Computed values

| Crystal | Space group | Case | Method | Result | experiment |
|---|---|---|---|---|---|
| InAl₅PAs₅ | #25 | pressure: 4 GPa | DD-r2SCANH | calculated smallest valence-to-conduction band gap at the same k-point 2.169 eV | - |
| GeTiO₄ | #9 | - | DD-r2SCANH | calculated smallest valence-to-conduction band gap at the same k-point 8.574 eV | - |
| ordered BiOCl₀.₅I₀.₅ | #99 | - | MS2 | calculated smallest valence-to-conduction band gap at the same k-point 2.139 eV | - |
| InSbS3 | Pmn21 | - | HSE06+D3(BJ) | calculated smallest valence-to-conduction band gap at the same k-point 1.416 eV | - |
| Ba₂SiO₄ (barium orthosilicate) | #139 | - | rMS-RPBEl | calculated smallest valence-to-conduction band gap at the same k-point 3.826 eV | - |
| AgZn₂I₅ | #1 | - | DSH | calculated smallest valence-to-conduction band gap at the same k-point 4.541 eV | - |
| MgLi₂SiTe₄ | #121 | uniaxial strain ε = -2% along [100] | hybrid DFT (HSE06) | calculated smallest valence-to-conduction band gap at the same k-point 2.236 eV | - |
| SiC (silicon carbide) | #156 | uniaxial strain ε = +1.5% along [112̄0] | hybrid DFT (HSE06) | calculated smallest valence-to-conduction band gap at the same k-point 3.822 eV; strain energy 3.493 meV per atom; uniaxial stress σ (positive in tension) 7.187 GPa | unstrained SiC (cubic, F-43m): smallest direct gap 6.0 eV (300 K) |
| Rb₂Na₂ZrS₃Se | #1 | - | DD-r2SCANH | calculated smallest valence-to-conduction band gap at the same k-point 5.443 eV | - |
| MgZnO2 | P-4m2 | at 1.5 GPa | SCAN | calculated smallest valence-to-conduction band gap at the same k-point 2.492 eV | MgZnO2 (alloy, P63mc): band gap 4.5 eV (film) |
| PtN2O2 | R-3m | at 1 GPa | HSE06+D3 | calculated smallest valence-to-conduction band gap at the same k-point 4.081 eV | - |
| Li₃TaO₄ (lithium orthotantalate) | #12 | (001)-plane biaxial strain: +1% | DSH | calculated smallest valence-to-conduction band gap at the same k-point 5.709 eV | unstrained Li3TaO4 (alloy, Fm-3m): smallest direct gap 4.95 eV (diffuse reflectance) |
| BaMgS₂O₈ | #148 | (101̄0)-plane biaxial strain: -1.2% | HSE12 | calculated smallest valence-to-conduction band gap at the same k-point 8.865 eV | - |
| ordered Mg₀.₁₂₅Zn₀.₈₇₅O | #156 | (0001)-plane biaxial strain: -1.5% | r2SCAN+D3(BJ) | calculated smallest valence-to-conduction band gap at the same k-point 1.527 eV | - |
| ordered Cd₀.₇₅Hg₀.₂₅Se | #160 | - | hybrid DFT (HSE06) | calculated smallest valence-to-conduction band gap at the same k-point 0.874 eV | - |
| MgIn2SeS3 | P1 | - | r2SCAN0+SOC | calculated smallest valence-to-conduction band gap at the same k-point 3.634 eV | - |
| NaIrSe₂ | #160 | - | MGGAC | calculated smallest valence-to-conduction band gap at the same k-point 1.690 eV | - |
| ZnGa2SiN4 | I-42m | - | hybrid DFT (HSE06) | calculated smallest valence-to-conduction band gap at the same k-point 3.981 eV | - |
| NaMgAs | #216 | at the lattice parameters of NaMgSb | M08-HX | calculated smallest valence-to-conduction band gap at the same k-point 2.882 eV | - |
| CuCd2AlS4 | I-4 | on the lattice of CuHg2AlS4 | hybrid DFT (HSE06) | calculated smallest valence-to-conduction band gap at the same k-point 2.196 eV | - |
| Pb₄CdSTe₄ | #166 | pressure: 6 GPa | TPSS | calculated smallest valence-to-conduction band gap at the same k-point 0.561 eV | - |
| Cs₂HgSiSe₄ | #82 | - | DD-r2SCANH | calculated smallest valence-to-conduction band gap at the same k-point 2.938 eV | - |
| cubic zinc telluride | - | - | hybrid DFT (HSE06) | calculated smallest valence-to-conduction band gap at the same k-point 2.246 eV | band gap 2.25 eV (sphalerite, at Γ) |
| TlAsS₂ | #160 | - | hybrid DFT (HSE06) | calculated smallest valence-to-conduction band gap at the same k-point 1.542 eV | TlAsS2 (lorandite, P21/c): band gap 2.25 eV (single crystal, polarized optical spectroscopy) |